DFT results

AMSET without the carriers' screening of phonons (r2SCAN's bands fitted to HSE06's, with spin-orbit coupling) predicts that Be1 S4 Zn3 (R3m, #160) has an electron mobility at 600 K (AMSET) of 64 cm²/(V s), an AMSET power factor at 600 K and optimal electron doping of 11.7 μW/(cm K²), a Seebeck coefficient calculated with AMSET at 600 K and an electron concentration of 10¹⁹ cm⁻³ of -259 μV/K, a peak dimensionless figure of merit for electron carriers at 600 K with an assumed phonon thermal conductivity κ$_{ph}$ of 0.37, a second-best-axis μ$_n$ at 600 K computed with AMSET of 66 cm²/(V s) and an electron POP scattering rate at 600 K (undoped crystal) of 93.8 per ps. r²SCAN predicts that Ba1 La2 O2 (I4/mmm, #139) (no spin) has a volume per atom of 34.9 A^3/atom. r²SCAN predicts that the (100) face of K3 O8 P2 Tb1 (P2$_1$/m, #11) has a surface energy of 0.43 J/m2. r²SCAN predicts that V2Cr2C3 (C2/m) has a compression modulus of 200 GPa. a photodiode's simulation (drift-diffusion, with HSE06's gap and AMSET on r2SCAN's bands) predicts that Ga1 In1 O5 Sn1 (P2/m, #10) has a photodiode 3 dB bandwidth of 0.25 GHz, a bandwidth-efficiency product of 0.17 GHz, a photodiode saturation current density of 72.6 A/cm² and a quantum efficiency at a wavelength of 355 nm of 68 %. r2SCANh predicts that Hf3SnO8 (P2) has a calculated direct band gap of 5.49 eV, a mass per unit volume of 8.96 g/cm³ and an E$_{compound}$ − E$_{competing}$ phases of 34 meV atom⁻¹. r²SCAN predicts that Al1 Mg2 Sc1 (Pmmm, #47) has a magnetic moment of 0.00 μ_B/atom. HSE06 predicts that Ruddlesden-Popper Ba$_2$ZrO$_4$ (I4/mmm, #139) has a magnetic moment of 0.00 μ_B/atom. r²SCAN predicts that Co1 Ge2 La1 (Cmcm, #63) has a magnetic moment of 0.00 μ_B/atom. Measurements on CdSiP2 (I-42d) find a thermal conductivity of 13.6 W/(m K) (295 K). Boltzmann equation in r2SCAN+rVV10 predicts that cadmium silicon phosphide (I$\bar{4}$2d, #122) has a ratio of coherence conductivity κ$_c$ to total lattice thermal conductivity κ$_L$ at room temperature (BTE with the r2SCAN functional) of 0.73 %, a lattice thermal conductivity anisotropy ratio κ$_{max}$/κ$_{min}$ at room temperature (BTE, r2SCAN) of 1.08, a 300 K lattice thermal conductivity (LTC) in the lowest-κ direction from r2SCAN Boltzmann transport calculations of 12.14 W m⁻¹ K⁻¹, an average frequency-normalised phonon linewidth at room temperature (Boltzmann transport, r2SCAN) of 0.82 % and a direction-averaged lattice thermal conductivity κ$_L$ at room temperature from dispersion-corrected r2SCAN of 12.82 W m⁻¹ K⁻¹. phonons at Γ and the response to a field (r2SCAN+rVV10) gives Bi2 Cd1 O2 Se2 (P$\bar{4}$m2, #115) (temperature: 900, bands: hse06, carriers: electrons, doping: 19) a total (electronic + ionic) dielectric constant passed to AMSET of 111.6 and an effective energy of the polar optical phonons of 28 meV. r²SCAN gives the (310) face of Ag3 Al2 Rb1 (Cmcm, #63) a surface energy of 0.70 J/m2. r²SCAN gives H2 Na2 Pd1 (I4/mmm, #139) a mass per unit volume of 3.64 g/cm³, an E$_{compound}$ − E$_{competing}$ phases of -37 meV atom⁻¹, a crystal binding energy relative to isolated atoms of 2.51 eV per atom and a D(E$_F$) of 0.07 per eV per atom. r²SCAN gives Mn4 Ru1 V5 (P4/mmm, #123) (no spin) an enthalpy of formation of -0.18 eV per atom. HSE06 with spin-orbit coupling where it matters, over all directions gives Cu1 Ga1 Se3 Zn1 (Cm, #8) an electron band mass of 0.13 mₑ. r2SCAN+rVV10 predicts that Ag2 Ge1 Se1 Te2 (Cmc2$_1$, #36) has a volume per atom of 28.8 A^3/atom.